First-principles data

Si5CGe4 (I-4) / optPBE-vdW / computed maximum gap around the Fermi energy 0.707 eV / computed gap between the highest occupied and lowest unoccupied levels 0.707 eV
GaAl7P7As (Cm), Si(Al) (site 5 of 7), 7.14% Si substitution / DFT-HSE06 / computed maximum gap around the Fermi energy 1.897 eV / computed gap between the highest occupied and lowest unoccupied levels 0.000 eV
cadmium indium oxide (CdIn2O4) (I41/amd) / sX-LDA / computed maximum gap around the Fermi energy 2.299 eV / computed gap between the highest occupied and lowest unoccupied levels 2.299 eV
Na4UO5 (I4/m) / DFT-HSE06 / computed maximum gap around the Fermi energy 4.143 eV / computed gap between the highest occupied and lowest unoccupied levels 4.143 eV
Ga4AlP3As2 (Cm), neutral Al(As) (next to 2 Al and 2 Ga), cell size N_atoms = 30 / HISS (remark: doubtful: the moment doesn't fit the electron count, so bands are partly filled on this k-mesh) / computed maximum gap around the Fermi energy 0.580 eV / computed gap between the highest occupied and lowest unoccupied levels 0.000 eV / total spin magnetic moment of the cell 1 Bohr magnetons / largest atomic spin magnetic moment 0.143 Bohr magnetons
HfCrRuAl (F-43m), neutral Hf(Ru), cell size N_atoms = 32 / DFT-HSE06 (remark: doubtful: the moment doesn't fit the electron count, so bands are partly filled on this k-mesh) / computed maximum gap around the Fermi energy 0.486 eV / computed gap between the highest occupied and lowest unoccupied levels 0.000 eV / total spin magnetic moment of the cell 21.25 Bohr magnetons / largest atomic spin magnetic moment 3.406 Bohr magnetons
silver tetracyanoborate (AgBC4N4) (P-43m) / mTASK / computed maximum gap around the Fermi energy 5.198 eV / computed gap between the highest occupied and lowest unoccupied levels 5.198 eV
LiCu2TaSe4 (P-42m), W(Ta), 1 out of 4 / DFT-HSE06 / computed maximum gap around the Fermi energy 1.062 eV / computed gap between the highest occupied and lowest unoccupied levels 0.900 eV / total spin magnetic moment of the cell 1 Bohr magnetons / largest atomic spin magnetic moment 0.673 Bohr magnetons
ordered Cs1.5K0.5S (P-4m2) / DFT-HSE06 / computed maximum gap around the Fermi energy 2.799 eV / computed gap between the highest occupied and lowest unoccupied levels 2.799 eV
Rb2CoSe2 (Ibam), neutral Co(i), cell size N_atoms = 30 / r2SCAN+rVV10 (remark: not the ground state) / computed maximum gap around the Fermi energy 0.718 eV / computed gap between the highest occupied and lowest unoccupied levels 0.718 eV
Zn3Si3WO12 (R3), Hg(Zn), 1 out of 6 / DFT-HSE06 / computed maximum gap around the Fermi energy 4.694 eV / computed gap between the highest occupied and lowest unoccupied levels 4.694 eV
Mg3Zn4O7 (C2/m) / DD-RSH-CAM / computed maximum gap around the Fermi energy 5.758 eV / computed gap between the highest occupied and lowest unoccupied levels 5.758 eV
Cd8S2Se5Te (Cm) / HISS / computed maximum gap around the Fermi energy 1.507 eV / computed gap between the highest occupied and lowest unoccupied levels 1.507 eV
ReSSe (I-4m2), N substituting for S, 1 in 8 / DFT-HSE06 / computed maximum gap around the Fermi energy 0.887 eV / computed gap between the highest occupied and lowest unoccupied levels 0.000 eV [lab value: undoped ReSSe (alloy, P-1): optical gap 1.39 eV (exciton peak in optical absorption)]
orthorhombic perovskite potassium metaniobate, S(O) (5-fold site), 4.17% S substitution / DFT-r2SCAN (remark: doubtful: the cells may differ in a second way, such as a distortion that only some of them made, so their differences needn't come from the stated change) / computed maximum gap around the Fermi energy 2.147 eV / computed gap between the highest occupied and lowest unoccupied levels 2.147 eV
2H-CuAlO2 (P63/mmc), Au substituting for Al, 1 in 8 / DFT-PBEsol (remark: doubtful) / computed maximum gap around the Fermi energy 0.690 eV / computed gap between the highest occupied and lowest unoccupied levels 0.000 eV
SrSnS3 (Cmcm), neutral Sr interstitial, 30-atom cell / DFT-HSE06 / computed maximum gap around the Fermi energy 0.870 eV / computed gap between the highest occupied and lowest unoccupied levels 0.000 eV
Ga3Al3P2As4 (Pmm2) / revTPSS / computed maximum gap around the Fermi energy 1.341 eV / computed gap between the highest occupied and lowest unoccupied levels 1.341 eV
Ag2PbSnCl6 (R3), F(Cl) (site 1 of 2), 1 out of 24 / DD-r2SCANH / computed maximum gap around the Fermi energy 4.657 eV / computed gap between the highest occupied and lowest unoccupied levels 4.657 eV
InGaSSe, Mg(Ga) in a sheet, 1 out of 9 / HSE03 / computed maximum gap around the Fermi energy 1.068 eV / computed gap between the highest occupied and lowest unoccupied levels 1.068 eV / total spin magnetic moment of the cell 1 Bohr magnetons / largest atomic spin magnetic moment 0.171 Bohr magnetons
GaAl5P6 (R3), neutral Vac(Ga), cell size N_atoms = 48 / WC / computed maximum gap around the Fermi energy 1.351 eV / computed gap between the highest occupied and lowest unoccupied levels 0.050 eV
aluminium antimonide (AlSb), Nb(Al), 1 out of 16 / DFT-PBEsol / computed maximum gap around the Fermi energy 0.548 eV / computed gap between the highest occupied and lowest unoccupied levels 0.548 eV [lab value: undoped AlSb (zincblende, F-43m): band gap 1.58 eV (300 K)]
Ga3AlNP3 (Pmm2), Ge(Al), 1 out of 4 / DFT-HSE06 / computed maximum gap around the Fermi energy 1.171 eV / computed gap between the highest occupied and lowest unoccupied levels 0.000 eV
ordered Sc0.5Al0.5N (Pm) / HLE16 / computed maximum gap around the Fermi energy 3.499 eV / computed gap between the highest occupied and lowest unoccupied levels 3.499 eV
chalcopyrite-type zinc silicon diphosphide, Ru(Si), 6.25% Ru substitution / mBJ / computed maximum gap around the Fermi energy 1.352 eV / computed gap between the highest occupied and lowest unoccupied levels 1.352 eV [lab value: ZnSiP2 (chalcopyrite, I-42d): band gap 2.13 eV (300 K, pseudodirect, undoped)]
GeNO2 (Pm), neutral Vac(Ge) (site 1 of 2), cell size N_atoms = 32 / B3LYP (remark: doubtful) / computed maximum gap around the Fermi energy 2.679 eV
Na2AgSbBr6 (R3) / r2SCAN+D4 / computed maximum gap around the Fermi energy 2.192 eV / computed gap between the highest occupied and lowest unoccupied levels 2.192 eV
Sn3GeS4Se4 (P2/m) / r2SCAN+D3(BJ) / computed maximum gap around the Fermi energy 0.802 eV / computed gap between the highest occupied and lowest unoccupied levels 0.802 eV
LiAgGa2Se4 (I-4), neutral Se-on-Ag antisite, 32-atom cell / DFT-HSE06 / computed maximum gap around the Fermi energy 1.203 eV / computed gap between the highest occupied and lowest unoccupied levels 1.203 eV / total spin magnetic moment of the cell 1 Bohr magnetons / largest atomic spin magnetic moment 0.396 Bohr magnetons [lab value: undoped Li0.5Ag0.5GaSe2 (alloy, I-42d): band gap 2.2 eV]
Ag2ZnSiO4 (Pc) / DFT-HSE06 / computed maximum gap around the Fermi energy 2.238 eV / computed gap between the highest occupied and lowest unoccupied levels 2.238 eV
Ga3TeSeS, sheet / MVS / computed maximum gap around the Fermi energy 2.437 eV / computed gap between the highest occupied and lowest unoccupied levels 2.437 eV
hexagonal delafossite ScCuO2, Y(Sc), 1 out of 8 / evGW0@PBEsol / computed maximum gap around the Fermi energy 3.716 eV / computed gap between the highest occupied and lowest unoccupied levels 3.716 eV [lab value: undoped ScCuO2 (phase not stated): optical gap 3.3 eV]